DFT results

When intermetallic ScIrFeGa (space group No. 216) is calculated with RPA@PBEsol (remark: doubtful: it includes the strain energy of another functional's geometry), the E_form is -0.51 eV/atom.
We ran LDA (VWN) on intermetallic MnAlSn (space group No. 107) (remark: doubtful: the gap is so narrow that the bands may be inverted) and found that its CBM effective mass is 0.92 mₑ.
We ran r²SCAN+rVV10 on Fe2AlB2 (iron aluminum boride) (space group No. 65) and found that its net magnetic moment μ is 0.60 Bohr magnetons per atom. In experiments on it, the net moment is 0.48 μB/atom (at 2 K, by magnetometry, on a single crystal).
We ran PBEsol on Zr3V3N4 (zirconium vanadium nitride) (space group No. 155) and found that its E_form is -1.27 eV/atom.
We ran PBEsol on Cd2YPO6 (space group No. 148) and found that its E_form is -2.05 eV/atom.
We ran r2SCAN on CaBeSi2As4 (space group I-4) and found that its volume per atom is 22.9 Å³/atom.
When CaZnO2 (space group P-4m2) is calculated with PBEsol, the lowest zone-center optical phonon frequency (negative if imaginary) is 183.0 cm^-1, the ε_∞ (isotropic average) is 4.586 and the directionally averaged long-wavelength refractive index is 2.142.
When Mg2GaBiO6 (space group R3) (-1.5% biaxial strain in the (10-10) plane) is calculated with mBEEF, the calculated electronic band gap is 1.82 eV.
When intermetallic MgCuZn2 (space group No. 139) is calculated with HSE06, the lowest zone-center optical phonon frequency (negative if imaginary) is 110.2 cm^-1.
We ran r²SCAN+SOC on IrCoNi2Si2 (space group P4mm) and found that its net magnetic moment μ is 0.25 Bohr magnetons per atom.
When Ruddlesden-Popper Ba2SnO4 (space group I4/mmm) (+1% uniaxial strain along [001], other dimensions held) is calculated with HSE06, the mean nearest-neighbour distance is 2.245 Å, the shortest O nearest-neighbour distance is 2.070 Å and the maximum distance from O to its first-shell neighbors is 2.077 Å.
When ScBi3Se3Te3 (space group No. 160) is calculated with optPBE-vdW, the hole effective mass m_h* harmonically averaged over directions is 0.475 mₑ.